[SevenNet-l3i5 (machine-learned potential)] EuSi₃ (P4/mmm, no. 123): cell volume per atom = 18.8 A^3/atom
[DFT (PBEsol)] Hg₂FI (I4mm, no. 107): cell volume per atom = 29.0 A^3/atom
[DFT (PBE)] TiSi2N4 (I-42d): cell volume per atom = 10.7 A^3/atom
[DFT (r2SCAN)] MoRu₅ (Cm, no. 8): cell volume per atom = 13.9 A^3/atom
[PET-OMAD-S (machine-learned potential)] MoGeSi (I4mm, no. 107): cell volume per atom = 14.0 A^3/atom
[SCAN] Sn₄C₃Ge (Amm2, no. 38): cell volume per atom = 19.1 A^3/atom
[DFT (r2SCAN)] Cs₂PtBr₃F₃ (Fmm2, no. 42): cell volume per atom = 29.2 A^3/atom
[DFT (PBE)] Ga₃AlO₆ (Cm, no. 8), (001) plane strained biaxially by +2%: cell volume per atom = 10.9 A^3/atom
[PET-OMAD-S (machine-learned potential)] rock-salt NaCl (Fm-3m): cell volume per atom = 22.1 A^3/atom; vs observed: volume = 22.42 Å³/atom (295 K, diffraction)
[DFT (PBEsol)] Gd2SeP (R-3m), +1.5% biaxial strain in the (0001) plane: cell volume per atom = 23.7 A^3/atom
[DFT (PBEsol)] Co₂PtSi₆ (Immm, no. 71): cell volume per atom = 13.5 A^3/atom
[DFT (PBEsol)] CoNi₂Cu₂ (R3m, no. 160), under 5 GPa pressure: cell volume per atom = 10.5 A^3/atom
[PET-OMat-S (machine-learned potential)] BaCaZr₂O₆ (P4/mmm, no. 123), under 2 GPa pressure: cell volume per atom = 14.5 A^3/atom
[DFT (PBE)] Ga5AlAs6 (Cm): cell volume per atom = 23.7 A^3/atom
[DFT (PBE)] SnGeSiO₆ (P2, no. 3): cell volume per atom = 17.7 A^3/atom
[DFT (PBE)] MnFe2Pt9 (P4/mmm): cell volume per atom = 15.0 A^3/atom
[DFT (PBE)] DyCo₄P₂ (P4₂/mnm, no. 136): cell volume per atom = 12.6 A^3/atom
[MACE-MPA-0 (machine-learned potential)] Li₆HgO₄ (P4₂/nmc, no. 137): cell volume per atom = 10.5 A^3/atom
[DFT (PBEsol)] delafossite CuGaO₂ (R3̄m, no. 166): cell volume per atom = 10.9 A^3/atom; vs observed: volume = 11.32 Å³/atom (diffraction)
[SevenNet-l3i5 (machine-learned potential)] Co3NiSi8 (Pmmm), +3% uniaxial strain along [001]: cell volume per atom = 13.0 A^3/atom
[DFT (PBEsol)] ScAlN2 (P4/mmm): cell volume per atom = 9.9 A^3/atom
[DFT (PBEsol)] MgZnO₂ (P3m1, no. 156), (112̄0) plane strained biaxially by +2%: cell volume per atom = 12.1 A^3/atom
[PBE+D3] InAlN₂ (P3m1, no. 156), (0001) plane strained biaxially by -0.5%: cell volume per atom = 12.9 A^3/atom
[DFT (PBEsol)] Rb₂MgZnF₆ (P4/mmm, no. 123): cell volume per atom = 13.6 A^3/atom